DFT results

- Fe2InP (P21), -2.4% biaxial strain in the (100) plane: PBEsol a 4.661 Å, lattice parameter b 4.589 Å, lattice constant c 4.970 Å, density 8.074 g/cc, mean nearest-neighbour distance 2.271 Å, shortest Fe nearest-neighbour distance 2.157 Å
- MoIrSiGe (Pmm2), at 9 GPa: r2SCAN average DOS within approximately ±0.4 eV of the Fermi level 0.483 states/eV per atom
- orthorhombic Ni3Ta: LDA calculated bandgap 0.00 eV
- CuNa3Cl4 (No. 215), on the lattice of Na3CuBr4: HSEsol calculated bandgap 3.26 eV
- NiRuCl6, freestanding sheet: LAK electron affinity χ 6.13 eV
- MgGeSi2N4 (No. 82), at 8 GPa: r2SCAN a 4.791 Å, lattice constant c 7.575 Å, density 3.994 g/cc, mean nearest-neighbour distance 1.845 Å
- Mo2W (No. 69), -2% biaxial strain in the (100) plane: PBE a 3.218 Å, lattice parameter b 4.392 Å, lattice constant c 13.19 Å, density 13.38 g/cc, mean nearest-neighbour distance 2.720 Å, shortest Mo nearest-neighbour distance 2.718 Å
- Ni2CoPd (No. 216): EAM (force field) average volume per atom 12.2 Å³ per atom
- AlScIn2N4 (No. 8): PBE density 5.217 g/cc, mean nearest-neighbour distance 2.026 Å, a 12.56 Å, lattice parameter b 3.435 Å, lattice constant c 5.963 Å, angle β between the conventional lattice vectors a and c 117.8 degrees
- PtCoRuSi6 (No. 65): PBE E_f -0.40 eV/atom
- LuYO3 (No. 156): HSE06 calculated minimum direct energy gap 6.097 eV
- NbW3S8 (P-6m2), +2.4% biaxial strain in the (0001) plane: PBE+D3(BJ) average volume per atom 18.4 Å³ per atom
- Sn3ICl5, sheet: PBEsol (remark: doubtful) electron affinity χ 4.14 eV
- W2MoNbTe8 (P3m1), at 4 GPa: LDA (remark: doubtful) average DOS within approximately ±0.4 eV of the Fermi level 0.269 states/eV per atom
- ordered Ge0.5Sn0.5Se2, freestanding sheet, +3.2% biaxial strain in its plane: r2SCAN electron affinity χ 5.82 eV
- WO2 (P63/mmc): LDA electron band mass 0.57 m₀
- InBGaAl2As5 (R3m): PBE calculated bandgap 0.00 eV
- Sn2SSe3 (P-3m1), P-3m1 order with 25% unlike pairs: r2SCAN (remark: doubtful: it includes the strain energy of another functional's geometry) ΔE vs. P3m1 order 0.193 meV per atom
- B2 AgBr: PBE (remark: doubtful: so small a gap may close between the k-points) calculated bandgap 0.09 eV; vs observed: AgBr (Fm-3m): band gap = 2.68 eV (indirect)
- B1 YN: PBEsol density 5.973 g/cc, mean nearest-neighbour distance 2.427 Å, a 4.855 Å, mean distance between the yttrium site and the 6 closest atoms 2.427 Å; vs observed: density = 5.9 g/cm³, a = 4.894 Å (diffraction)
- rutile MnF2 (P42/mnm): HSE06 calculated minimum direct energy gap 4.897 eV, highest spin magnetic moment among all atomic sites 4.648 Bohr magnetons; vs observed: band gap = 9.0 eV (rutile), ordered moment = 5 μB (rutile, for Mn)
- W3Ti5C4 (No. 160), -1% biaxial strain in the (0001) plane: PBEsol average DOS within approximately ±0.4 eV of the Fermi level 0.672 states/eV per atom, ΔE vs. the undeformed cell 3.352 meV per atom, average in-plane stress (tensile positive) -4.167 GPa
- TiNb2HfC4 (No. 12), -1.2% biaxial strain in the (001) plane: PBEsol largest Hf–ligand distance in the first coordination shell 2.259 Å, strain perpendicular to the (001) plane 0.614 %
- ordered W0.5Mo0.5Al5 (No. 149), +1.5% uniaxial strain along [1-100], other dimensions held: LDA average DOS within approximately ±0.4 eV of the Fermi level 0.185 states/eV per atom, ΔE vs. the undeformed cell 2.553 meV per atom, axial stress under uniaxial loading (tensile positive) 3.656 GPa